First-principles data

Within PBEsol, CsCl-type LiAg (Pm-3m) is found to have a density of states within about 0.2 eV of the Fermi energy of 0.296 states/eV per atom, an average Fermi velocity of 10.14 10⁵ m/s, a Drude ħω_p (rms average over x, y and z) of 7.721 eV and a directionally averaged resistivity–mean free path product of 9.318 10⁻¹⁶ Ω m². CdHgSe2 (R3m) was studied in PBEsol (remark: without LO-TO splitting), where its highest-frequency Γ mode without LO–TO splitting equals 181 cm-1. Within PBE, calcite-type CdCO₃ is found to have a hole effective mass (harmonic mean over directions) of 1.750 mₑ. Al₂TaZr (P4/mmm) was studied in PET-OMAD-S (machine-learned potential), where its formation energy equals -0.33 eV/atom. Within r²SCAN, fcc Li ((110)-plane biaxial strain: +2.4%) is found to have an electron-phonon coupling constant λ of 0.349 and an electronic MFP λ_e (T = 300 K) of 12.57 nm. As measured, unstrained Li (phase not stated) has an electron–phonon coupling constant of 0.41 (empirical, from tunnelling, Tc and specific heat). WNi (Pm-3m) was studied in revPBE (remark: doubtful: the cell is unstable against strain in DFT), where its C11 equals 137.9 GPa, its C12 equals 333.6 GPa and its C44 equals 95.53 GPa. InScN₂ (P4̄m2) was studied in PBE (remark: without LO-TO splitting), where its highest-frequency Γ mode without LO–TO splitting equals 572 cm-1. Within r²SCAN, L12 Rh₃Nb is found to have a density of states within about 0.2 eV of the Fermi energy of 0.526 states/eV per atom and an average Fermi velocity of 5.550 10⁵ m/s. Ru₆YLaB₄ (P6/mmm) was studied in PBEsol, where its calculated band gap equals 0.00 eV. GaSb ((001)-plane biaxial strain: -3.6%) was studied in PBEsol, where its V/N equals 27.3 Å^3/atom. Within PET-OMAD-S (machine-learned potential), 2H-GaCuO₂ is found to have a bulk modulus of 162 GPa. In experiments on GaCuO2 (delafossite, R-3m), the bulk modulus is 202 GPa (powder). Within optB86b-vdW, rock-salt YAs ((001)-plane biaxial strain: -4.5%) is found to have a calculated band gap of 0.00 eV. Within PBEsol, CaBe2P2 (P-3m1) is found to have a calculated band gap of 0.61 eV. Within WC, rock-salt BaSe (Fm-3m) is found to have a hole effective mass (harmonic mean over directions) of 0.456 mₑ. Within PET-OMAD-S (machine-learned potential), scheelite SrWO4 (I41/a) is found to have a V/N of 14.4 Å^3/atom. MoTi₂CN₂ (I4mm) was studied in PET-OMat-S (machine-learned potential), where its min. optical phonon freq. at Γ (imag. as negative) equals 124.0 cm-1.